Computed values

When a 2D sheet of Bi$_2$SnTe$_4$ is calculated with DFT-PBEsol, the ionization potential is 5.2 eV. We ran MACE-MPA-0 (machine-learned potential) on W2MoO9 in Cmmm (+0.8% biaxial strain in the (100) plane) and found that its energy relative to the unstrained cell is 2.571 meV/atom and its mean in-plane stress, positive in tension is 3.248 GPa. We ran DFT-r2SCAN on Fe$_2$K$_{14}$O$_9$ in P1 and found that its magnetic moment is 0.0 μB/atom. When Sn$_2$S$_3$Se in Pmc2$_1$ (+2% uniaxial strain along [010]) is calculated with PBE+D3(BJ), the calculated smallest direct gap is 0.880 eV. When PbTiO2S in P4mm is calculated with DFT-PBEsol, the lattice constant a is 3.803 Å, the lattice constant c is 5.670 Å, the density is 6.463 g/cm³ and the mean distance to the nearest neighbour is 2.135 Å. When GeSiO$_4$ in P2$_1$ (-0.75% biaxial strain in the (001) plane) is calculated with HSE06@PBE, the calculated smallest direct gap is 5.928 eV. When ZnCd$_4$MgTe$_6$ in Cm (+1% biaxial strain in the (001) plane, other dimensions held) is calculated with DFT (LDA), the calculated smallest direct gap is 0.724 eV. We ran DFT-PBEsol on RuTiP in P$\bar{6}$2m and found that its formation energy is -1.1 eV/atom. We ran rev-vdW-DF2 on Pb$_4$SSe$_3$ in Pmm2 (remark: without LO-TO splitting) and found that its highest zone-center phonon is 172 cm-1. When ZnCdF$_4$ in Cmmm is calculated with GLLB-SC, the calculated band gap is 6.0 eV. We ran DFT-HSE06 on Ge$_2$ZrSiO$_6$ in Pmm2 (on the lattice of Ge2ZrTiO6) and found that its calculated smallest direct gap is 3.407 eV. We ran DFT-r2SCAN on Pb$_2$SeTe in Pm (+3% biaxial strain in the (010) plane) and found that its electron effective mass is 0.27 m_e. When CuAu-ordered AlGaAs$_2$ (+2% biaxial strain in the (001) plane) is calculated with DFT-PBEsol, the volume is 23 Å³/atom. We ran DFT-r2SCAN on Tl$_2$SbBi in P4/mmm (-2% uniaxial strain along [001]) and found that its density of states within about 0.2 eV of the Fermi level is 0.448 states/eV per atom and its mean Fermi velocity is 6.768 10⁵ m/s. We ran DFT-PBE on Rb3TiF6 in I4/mmm and found that its magnetic moment is 0.1 μB/atom. When Mg2Mn2N in P4/mmm is calculated with DFT-PBE (remark: not the ground state), the formation energy is 0.0 eV/atom. We ran optB88-vdW on SrCo2Ge2 in I4/mmm and found that its volume is 18 Å³/atom. We ran DFT-PBE on TaRuIrCo in Pmmm and found that its density of states within about 0.2 eV of the Fermi level is 0.806 states/eV per atom and its mean Fermi velocity is 4.034 10⁵ m/s. We ran PBE+D3 on Ga$_3$InSb$_4$ in Pmm2 and found that its formation energy is -0.2 eV/atom. When Zn$_2$CdMgSe$_4$ in P3m1 is calculated with SevenNet-l3i5 (machine-learned potential), the elastic constant C44 is 14.49 GPa. We ran DFT-r2SCAN on Pt$_2$MoSi$_3$ in Pmc2$_1$ (+1% uniaxial strain along [100]) and found that its longest distance from Si to its first shell of neighbours is 2.738 Å and its mean transverse strain is -0.301 %. When AlAgTe$_2$ in Pm is calculated with DFT-PBEsol (remark: doubtful: the average over energy may be far from the value at the Fermi level itself, and can even change the other way), the density of states within about 0.4 eV of the Fermi level is 0.466 states/eV per atom. When GaNiBO$_4$ in Pnma is calculated with PBE+U, the lattice constant a is 9.983 Å, the lattice constant b is 5.878 Å and the lattice constant c is 4.460 Å. We ran TPSS on CsAuSe in Cmcm and found that its volume is 39 Å³/atom. In experiments on it, the volume is 35.34 Å³/atom (diffraction).